Formula & Space group & System & Functional & Remark & Result & lab value \\
\hline
Rb$_{3}$PSe$_{4}$ & I-43m & - & r²SCAN & - & computed band-gap energy 2.27 eV & - \\
Zr$_{3}$B$_{4}$ & Immm & using the Nb$_{3}$B$_{4}$ cell parameters & r2SCAN+D3(BJ)-ATM & - & computed band-gap energy 0.00 eV & - \\
CoNi$_{2}$Ga & P4/mmm & using the PtNi$_{2}$Ga cell parameters & r²SCAN & - & nearest-neighbor distance averaged over all atoms 2.589 Å; average Co-site bond length (12 nearest neighbors) 2.605 Å & - \\
AgCd$_{2}$Ga & R3m & using the AgZn$_{2}$Ga cell parameters & PET-MAD-S 1.6 (machine-learned potential) & - & lowest optical phonon frequency at Γ (imaginary shown as negative) 81.00 cm⁻¹ & - \\
α-CuGaO$_{2}$ & - & - & TASK & - & computed band-gap energy 1.83 eV & band gap = 2.55 eV (powder, optical absorption) \\
MgHgZn$_{2}$S$_{4}$ & P3m1 & - & PET-OMat-S (machine-learned potential) & - & B$_{0}$ 59 GPa & - \\
In4BAsP2Sb2 & Cm & - & PBEsol & - & longitudinal wave velocity of the polycrystalline aggregate 4.316 km s⁻¹; transverse elastic wave velocity in the polycrystal 2.369 km s⁻¹; elastic-constant Debye temperature T$_{D}$ 266.3 K & - \\
PtAu2Al & I4/mcm & - & r²SCAN & - & ΔH$_{f}$ -0.36 eV atom⁻¹ & - \\
Zr2NiPb & P21/m & - & PBEsol & - & volume 20.1 A^3/atom & - \\
La2Ag2SbP & P-6m2 & - & r²SCAN & - & density 7.191 g/cm3; nearest-neighbor distance averaged over all atoms 2.838 Å; length of lattice vector a 4.525 Å; unit cell dimension c 8.416 Å; average Ag-site bond length (3 nearest neighbors) 2.613 Å & - \\
La$_{2}$Ag$_{2}$O$_{5}$ & C2/m & under 8 GPa & PET-OMAD-S (machine-learned potential) & - & volume 13.8 A^3/atom & - \\
Ag$_{2}$HgSiS$_{3}$Te & Cm & - & mBEEF & - & average electron effective mass 0.18 m₀ & - \\
Ba$_{2}$Ta$_{2}$O$_{7}$ & Cmcm & under 20 GPa & PBEsol & - & volume 12.5 A^3/atom & - \\
MgCd$_{2}$S$_{2}$Se & I-4m2 & +1.6% (001) biaxial strain & PBEsol & - & volume 25.2 A^3/atom & - \\
RuNiCuAl$_{2}$ & I4mm & under uniaxial strain of +2.4% in the [110] direction & r²SCAN & - & computed band-gap energy 0.00 eV & - \\
BeZn$_{2}$STe$_{2}$ & P6$_{3}$mc & - & SCAN & - & computed band-gap energy 0.84 eV & - \\
KAlSiO$_{4}$ & I-4 & - & r²SCAN & - & ΔH$_{f}$ -3.01 eV atom⁻¹ & K2Al2Si2O8 (phase not stated): formation enthalpy = -4217.1 kJ/mol (298 K) \\
1T-TaSe$_{2}$ & - & - & rVV10 & - & volume 22.8 A^3/atom & TaSe2 (P63/mmc): volume = 21.67 Å³/atom (diffraction) \\
AuAt & F-43m & - & PET-MAD-S 1.6 (machine-learned potential) & - & volume 37.0 A^3/atom & - \\
MgPtAl$_{5}$ & P4/mmm & - & PBEsol & - & volume 17.3 A^3/atom & - \\
Mg$_{2}$Rh & C2/m & - & PBEsol+DMFT & - & largest long-lived d-shell local moment in the paramagnetic state 0.003 Bohr magnetons; largest instantaneous d-shell magnetic moment 0.928 Bohr magnetons; quasiparticle mass enhancement 1.040 & - \\
Ni4SeTe3 & R3m & - & PBEsol & - & D(E) averaged from about 0.2 eV below to about 0.2 eV above E$_{F}$ 0.885 states/eV per atom & - \\
InGeSb$_{2}$ & R-3m & using the InSnSb$_{2}$ cell parameters & PET-OMat-S (machine-learned potential) & without LO-TO splitting & highest Γ-point phonon frequency 75 cm⁻¹ & - \\
Mg3CdSSeTe2 & Cm, #8 & - & rev-vdW-DF2 & - & average electron effective mass 0.18 m₀ & - \\
Al3Y2GaN6 & P-6m2 & - & PBEsol & - & elastic-constant Debye temperature T$_{D}$ 539.7 K & - \\
BeO & P4$_{2}$/mnm & +4.5% (110) biaxial strain & r2SCAN+D3(BJ) & - & lowest optical phonon frequency at Γ (imaginary shown as negative) 200.3 cm⁻¹; average ε$_{∞}$ 2.905; n$_{avg}$ (long-wavelength limit, mean over directions) 1.704 & unstrained BeO (P63mc): electronic permittivity = 2.93 (infrared Lorentz oscillator parameter); unstrained BeO (hexagonal, P63mc): refractive index = 1.719 (293 K) \\
Y$_{3}$AlN & Pm-3m & - & r²SCAN & - & volume 21.7 A^3/atom & - \\
Mg2Zr2Cd & I4/mmm & - & optB86b-vdW & - & volume 21.6 A^3/atom & - \\
CoGe$_{2}$ & Pnnm & - & PBEsol & without LO-TO splitting & highest Γ-point phonon frequency 305 cm⁻¹ & - \\
Ga3AlN3As & Pm & -1.2% biaxial strain in the (001) plane & PBEsol & - & volume 13.3 A^3/atom & - \\
Sn$_{3}$PbSi$_{2}$ & Imm2 & +1.2% (100) biaxial strain & TPSS & - & D(E) averaged from about 0.2 eV below to about 0.2 eV above E$_{F}$ 0.098 states/eV per atom & - \\
Li2RaSiSe4 & I-42m & - & HISS & without LO-TO splitting & highest Γ-point phonon frequency 435 cm⁻¹ & - \\